r²SCAN predicts that Na2GaI3 (C2/c) has a formation energy of -1.20 eV per atom.
When C6H4N2Se (P21/c) at ambient pressure is measured, the volume is 12.63 Å³/atom (291 K, diffraction). r²SCAN+rVV10 gives C6H4N2Se (P21/c) (at 3 GPa) a volume of 10.2 Å³ per atom.
MACE-MPA-0 (machine-learned potential) gives Ta3Co4Ge2Si2 (Immm) (on the lattice of Zr3Co4Ge2Si2) a shear modulus (Hill average) of 79.16 GPa, a Young's modulus (Hill average) of 199.8 GPa, a Poisson's ratio (Hill average) of 0.262, a longitudinal speed of sound in a polycrystal of 4.940 km/s, a transverse speed of sound in a polycrystal of 2.805 km/s and an elastic Debye temperature of 379.0 K.
HSE gives WPtSe2Te2 (P-3m1) (remark: doubtful: it includes the strain energy of another functional's geometry) a formation energy of -0.17 eV per atom.
r²SCAN gives scotlandite (lead sulfite) (+2.4% shear strain between [010] and [100]) an electron effective mass of 0.70 electron masses.
When unstrained TiGe2 (Fddd) is measured, the band gap is 0 eV (metallic, no gap). LDA gives C54 TiGe2 (Fddd) (+2% uniaxial strain along [100]) a computed band gap of 0.00 eV.
r²SCAN gives BePbHgSe3 (Cm) a hole mass (harmonic mean over directions) of 0.716 m_e.
PBEsol+D3(BJ) predicts that Na2La2SbCl5 (I4/mmm) (at 0.5 GPa) has a volume of 30.7 Å³ per atom.
LDA (VWN) gives Ca3ScPt4 (P4/mmm) (remark: doubtful) a density of states within about 0.2 eV of the Fermi level of 0.471 states/eV per atom.
r²SCAN0 gives ordered Zn0.5Mg0.5Se (P1) (remark: doubtful: it includes the strain energy of another functional's geometry) an energy relative to the Pmc21 order of 2.527 meV/atom.
LDA predicts that ZnRhSi2 (P4/nmm) (+4.5% uniaxial strain along [010]) (remark: doubtful) has an energy relative to the unstrained cell of 7.998 meV/atom.
HSE predicts that Sr2VGeO6 (Fm-3m) (+2.25% shear strain between [001] and [110]) has a magnetic moment of 0.10 μB per atom.